DFT results

Crystal & Symmetry & System & Theory & Result & observed \\
\hline
ordered Sn0.375Si0.625 & R3m & (0001) in-plane biaxial strain of +2.4% & DFT (LDA) & lattice constant a 4.215 Å; lattice constant c 39.87 Å; density 4.032 g/cm³; mean distance to the nearest neighbour 2.451 Å; shortest distance from Si to its first shell of neighbours 2.332 Å; longest distance from Si to its first shell of neighbours 2.588 Å & - \\
Ba3Au2 & R-3 & 2 GPa & DFT (PBEsol) & lattice constant a 9.693 Å; lattice constant c 18.45 Å; density 8.024 g/cm³; mean distance to the nearest neighbour 3.238 Å; shortest distance from Ba to its first shell of neighbours 3.203 Å; longest distance from Ba to its first shell of neighbours 3.904 Å & - \\
HfZrV2Si2Ge2 & Pmm2 & under uniaxial strain of -0.75% in the [001] direction & DFT (PBEsol) & lattice constant a 3.977 Å; lattice constant b 13.51 Å; lattice constant c 4.719 Å; density 7.505 g/cm³; mean distance to the nearest neighbour 2.626 Å; shortest distance from Zr to its first shell of neighbours 2.703 Å & - \\
gallium monosulfide (GaS) & R-3m & - & PBE+D3(BJ) & lattice constant a 3.616 Å; lattice constant c 23.08 Å; density 3.880 g/cm³; mean distance to the nearest neighbour 2.358 Å; shortest distance from Ga to another atom 2.358 Å & a = 3.605, c = 23.45 Å (3-layer polytype, powder X-ray diffraction); GaS (hexagonal, P63/mmc): density = 3.8 g/cm³ (298 K) \\